Computed values

* ordered SnTe0.125S0.875 (space group Cm, No. 8): rev-vdW-DF2 V/N 25.9 Å3/atom
* CoOsZr2 (space group R-3m, No. 166), -3% biaxial strain in the (110) plane: DFT (r2SCAN) (remark: not the ground state) V/N 16.6 Å3/atom
* Ga6P2AsSb3 (space group P3m1): r2SCAN+D3(BJ) V/N 24.5 Å3/atom
* Ta5Zr2 (space group I4/mmm, No. 139): DFT-PBEsol V/N 18.9 Å3/atom
* Al4CuPd3La2 (space group P-4m2, No. 115): DFT-PBEsol V/N 19.1 Å3/atom
* Ta2Si (space group I4/mcm, No. 140), +0.8% uniaxial strain along [100]: hybrid DFT (HSE06) V/N 16.0 Å3/atom
* Pt3Hf5 (space group P4/mmm, No. 123): DFT-PBEsol V/N 18.6 Å3/atom
* Cd3Be2Se4Te (space group R3m): PET-OMat-S (machine-learned potential) V/N 25.8 Å3/atom
* bcc Ag, at 10 GPa: DFT (LDA) V/N 15.1 Å3/atom; vs expt.: Ag (Fm-3m) at ambient pressure: volume 17.05 Å³/atom (293 K, diffraction)
* Cs2PtAs2 (space group Cmcm): DFT-PBEsol V/N 32.9 Å3/atom
* HfTiV2N4 (space group Pmm2): PET-OMat-S (machine-learned potential) V/N 9.9 Å3/atom
* CrV4 (space group R-3m, No. 166), -2% uniaxial strain along [0001]: MACE-MPA-0 (machine-learned potential) V/N 12.9 Å3/atom
* GaFeTi (space group I4mm, No. 107): DFT-PBEsol V/N 13.2 Å3/atom
* InHg2Y2 (space group P4/mbm, No. 127): DFT-PBEsol V/N 24.7 Å3/atom
* In2Zn5S8 (space group I-4m2, No. 119), -0.8% uniaxial strain along [110]: DFT-PBEsol V/N 21.1 Å3/atom
* FeCo6Ga3 (space group P21/m), +1.5% uniaxial strain along [100]: DFT-PBEsol V/N 11.3 Å3/atom
* Ti3O (space group R32, No. 155): GFN1-xTB (tight binding) V/N 14.0 Å3/atom; vs expt.: Ti3O (P-31c): volume 13.72 Å³/atom (diffraction)
* Sn4PtIrCaSr (space group Amm2, No. 38), +0.5% biaxial strain in the (001) plane: PET-OMat-S (machine-learned potential) V/N 24.4 Å3/atom
* TaBiSe4 (space group C2/m, No. 12): r2SCAN+D3(BJ) V/N 26.5 Å3/atom
* Ga4BP5 (space group R3m, No. 160), at 6 GPa: hybrid DFT (HSE06) V/N 17.6 Å3/atom
* Cd2HgMgTe4 (space group Cm): DFT-PBEsol V/N 34.1 Å3/atom
* ordered ZnS0.25Se0.75 (space group Pm, No. 6): DFT-PBEsol V/N 21.6 Å3/atom
* Ru2NbV3 (space group P4/mmm, No. 123): DFT (LDA) V/N 13.5 Å3/atom
* Y3Mg5 (space group I4/mmm, No. 139): MACE-MPA-0 (machine-learned potential) V/N 26.2 Å3/atom
* Al3Mn2Ru (space group P4/mmm, No. 123): DFT-PBEsol V/N 12.8 Å3/atom
* Ce4CuPt3In2 (space group Amm2): PET-OMat-S (machine-learned potential) V/N 23.1 Å3/atom
* Ti5GeSi2 (space group I4/mcm): DFT (r2SCAN) V/N 15.5 Å3/atom
* LaCoAl6 (space group P4/mmm): hybrid DFT (HSE06) V/N 18.4 Å3/atom
* UCu2Ge2 (space group P4/nmm): DFT-PBEsol V/N 16.3 Å3/atom
* CeK2F6 (space group P-62m, No. 189): DFT (r2SCAN) V/N 15.2 Å3/atom
* In3VTi4 (space group I4/mmm, No. 139): hybrid DFT (HSE06) V/N 17.7 Å3/atom
* BiLaBa2O6 (space group C2/m, No. 12): DFT (r2SCAN) V/N 17.1 Å3/atom